First-principles data

At the rev-vdW-DF2 level, GeNCl (space group No. 156) shows a theoretical energy band gap of 0.5 eV. According to DFT-r2SCAN, Ti2NiAl4Si2 (space group I4/mmm) has a volume of 15 A^3/atom. At the DFT-r2SCAN level, HfNiP (space group No. 187) shows an E_form of -1.2 eV per atom. At the DFT-HSE06 level, CsMg4P3 (space group No. 123) shows a theoretical minimum direct energy gap of 2.11 eV. According to r2SCAN+U+rVV10, Mn2O3 (space group C2/m) has a D_calc of 4.96 g/cm3 and an energy above the convex hull of competing phases of 201 meV atom⁻¹. In the lab, Mn2O3 (phase not stated) shows a density of 4.8 g/cm³. At the a learned potential, which relaxed it where DFT didn't level, TlHgAuS2 (space group No. 62) shows a MLIP-relaxed volume of 26.46 A^3/atom, a ΔEf (MLIP-only relaxation) of -0.076 eV per atom and a ML-predicted energy above hull at the ML-relaxed geometry of 145 meV atom⁻¹. According to DFT-PBE, MgSeO3 (magnesium selenite) (space group No. 198) has a D_calc of 4.03 g/cm3, an energy above the convex hull of competing phases of 48 meV atom⁻¹ and an E_coh of 4.25 eV per atom. According to DFT-r2SCAN, BaAg3Ge2 (space group P6/mmm) has a D_calc of 7.44 g/cm3, an E_coh of 3.16 eV per atom and a Fermi-level density of states of 0.61 per eV per atom. According to r2SCAN+rVV10, RbGe3AsS5 (space group C2) has a volume of 25 A^3/atom. According to r2SCAN+rVV10, ScAuSi (space group No. 187) has a volume of 17 A^3/atom. Measurements on ScAuSi (P-6m2) find a volume of 17.42 Å³/atom (diffraction). At the r2SCANh level, AgZn3BS5 (space group No. 1) shows a net spin moment of 0.0 μ_B/atom. According to DFT-PBE, NbPt3 (space group No. 194) has a modulus of rigidity (G) of 98 GPa and a Young's modulus E of 260 GPa.